First-principles data

[DFT-r2SCAN] In3Pd2Sc3 (space group P-62m, hexagonal): calculated Eg = 0.00 eV
[DFT-HSE06] wolframite-type magnesium tungstate (space group P2/c, monoclinic): calculated Eg = 4.87 eV [experiment: band gap 4.95 eV (77 K, excitation threshold of thermally stimulated luminescence)]
[G0W0 with spin-orbit coupling] ZrSc2O5 (space group Pnma, orthorhombic): calculated Eg = 4.92 eV
[HSEsol] Ti2PbSrO6 (space group Amm2, orthorhombic): calculated Eg = 2.81 eV [experiment: Pb0.5Sr0.5TiO3 (alloy): optical gap 3.55 eV (film)]
[DFT-r2SCAN] B11 TiAu (space group P4/nmm): calculated Eg = 0.00 eV
[DFT-HSE06] Cr3BO6 (space group Pnma, orthorhombic): calculated Eg = 4.20 eV
[DFT-HSE06] GaZn2CuTe4 (space group I-42m, tetragonal): calculated Eg = 1.68 eV
[DFT-r2SCAN] GaMnSm3S7 (space group P63, hexagonal) (remark: 4f levels left out): calculated Eg = 1.86 eV
[DFT-r2SCAN] TaNaN2 (space group I-42d, tetragonal): calculated Eg = 3.12 eV
[DFT-HSE06] Pt3Ba4O9 (space group P1, triclinic): calculated Eg = 3.38 eV
[DD-r²SCANH with spin-orbit coupling] ordered Mg0.5Zn0.5SiP2 (space group I-4, tetragonal): calculated Eg = 2.16 eV
[TASK] AgMg2InS4 (space group Cm): calculated Eg = 1.84 eV
[DFT-HSE06] ordered Mg0.8Zn0.2O (space group C2/m, monoclinic): calculated Eg = 5.41 eV
[DD-r²SCANH with spin-orbit coupling] Cu3LuS3 (space group R-3, rhombohedral): calculated Eg = 2.46 eV [experiment: Cu3LuS3 (trigonal, P-3): band gap 1.5 eV (thermal gap from conductivity)]
[DFT-r2SCAN] mercury(II) molybdate (space group P2/c, monoclinic): calculated Eg = 1.99 eV
[r²SCANh] PbRbIO6 (space group P6322, hexagonal): calculated Eg = 2.95 eV